Computed values

* MoO3 in P6_3, no. 173, at 600 kelvin: r2SCAN meta-GGA single-grain lattice thermal conductivity κl (a axis, 100 nm grain) 2.8 W m-1 K-1, b-axis lattice thermal conductivity of a single 100 nm grain 2.8 W m-1 K-1, lattice contribution to the thermal conductivity along c within one grain of size 100 nm 3.8 W m-1 K-1
* half-Heusler LiZnP: r2SCAN meta-GGA (remark: signs depend on the cell's orientation) e14 component of the piezoelectric stress tensor 0.66 C m⁻²
* ZnMnGeO4 in Pnma, no. 62, at 300 kelvin: r²SCAN+U frequency at 50% cumulative lattice thermal conductivity 56 cm-1, frequency at 90% cumulative lattice thermal conductivity 156 cm-1
* paradamite (Zn2(AsO4)(OH)): r2SCAN meta-GGA V/N 11.5 Å³/atom [expt.: volume 11.64 Å³/atom (diffraction)]
* KSbO2 in C2/c: r2SCAN meta-GGA optical dielectric constant 3.54, ε_ionic 6.47, real part of the refractive index 1.88, optical anisotropy Δn 0.256, sub-bandgap reflectance 0.094, electronic contribution to the polarizability 8.25 Å³ per formula unit
* Bi4SiSe7 in P-3m1: HSE06 + spin-orbit coupling thermoelectric power of the undoped crystal at 300 K -191 uV/K, thermoelectric power of the undoped crystal at 600 K -147 uV/K, thermoelectric power of the undoped crystal at 900 K -122 uV/K
* BaCu2V2O8 in I-42d, no. 122, at 300 kelvin: r2SCAN meta-GGA frequency at 50% cumulative lattice thermal conductivity 38 cm-1, frequency at 90% cumulative lattice thermal conductivity 210 cm-1
* CaO2 in Immm, no. 71: r2SCAN meta-GGA (remark: without LO-TO splitting) maximum zone-center phonon frequency (no LO-TO splitting) 901 cm-1
* MgSiAsP in Cc, no. 9, at 300 kelvin: r2SCAN meta-GGA single-grain lattice thermal conductivity κl (a axis, 100 nm grain) 7.5 W m-1 K-1, b-axis lattice thermal conductivity of a single 100 nm grain 6.8 W m-1 K-1, lattice contribution to the thermal conductivity along c within one grain of size 100 nm 7.0 W m-1 K-1
* orthorhombic PdSe2 in Pbca, at 300 K: r²SCAN+rVV10 a-axis phonon thermal conductivity κph 11 W m-1 K-1, lattice thermal conductivity κl in the b direction 15 W m-1 K-1, c-axis lattice thermal conductivity 1.2 W m-1 K-1 [expt.: PdSe2 (Pbca): thermal conductivity 25.35 W/(m K) (nanostructure, 7.2 nm, in the basal plane, 295 K, micro-Raman thermometry)]
* CuScSeS in C2/m, no. 12, electrons as charge carriers: r²SCAN + spin-orbit coupling (remark: The undoped crystal's own electrons and holes change the coefficient by 10 μV/K or more up to 10¹⁸ per cm³ at 900 K, and the second set's often at heavier doping and lower temperature too. Those values hang on the gap, and on giving electrons and holes the same relaxation time. r2SCAN usually makes a gap too narrow. HSE06 gives these bands a gap of 1.63 eV) S (300 K, doping 1e+18 cm⁻³) -608 uV/K, S (300 K, doping 1e+19 cm⁻³) -410 uV/K, S (300 K, doping 1e+20 cm⁻³) -213 uV/K, S (300 K, doping 1e+21 cm⁻³) -60 uV/K
* K3GaO3 in C2/m, no. 12: r2SCAN meta-GGA ΔEf -1.78 eV/atom